First-principles data

r²SCAN+D3(BJ)-ATM run on PdF4 (Fdd2) finished: total (electronic + ionic) dielectric constant = 5.0
r2SCAN run on CsCl2 (I4/mmm), -1.5% strain along the [100] axis, no transverse cell relaxation finished: total (electronic + ionic) dielectric constant = 9.4
PBEsol run on GaSc3AlN5 (P1) finished: total (electronic + ionic) dielectric constant = 12.0
PBEsol run on Ba2AlNbO6 (Fm-3m) finished: total (electronic + ionic) dielectric constant = 26.4
PBEsol run on Ba2CaZn3O3S3 (R3) finished: total (electronic + ionic) dielectric constant = 12.1
PBEsol run on SrZrTeO6 (P312) finished: total (electronic + ionic) dielectric constant = 12.1
PBEsol run on K2LuTlI6 (R3) finished: total (electronic + ionic) dielectric constant = 8.9
r²SCAN+D3(BJ)-ATM run on LaTaO4 (I41/a) finished: total (electronic + ionic) dielectric constant = 15.9 [observed: LaTaO4 (monoclinic P21/c): static permittivity = 21.2 (ceramic, 300 K, infrared reflectivity fit)]
PBEsol run on Cu2ZnSiS4 (Pc), -2% uniaxial strain along [100] finished: total (electronic + ionic) dielectric constant = 9.6
PBEsol run on ordered Sr0.5Ca0.5O2 (P2/c) finished: total (electronic + ionic) dielectric constant = 9.1
r²SCAN+D3(BJ)-ATM run on Ba3TiSn2O9 (P-3m1) finished: total (electronic + ionic) dielectric constant = 27.5
r2SCAN run on LiMgTlF4 (I4mm) finished: total (electronic + ionic) dielectric constant = 15.8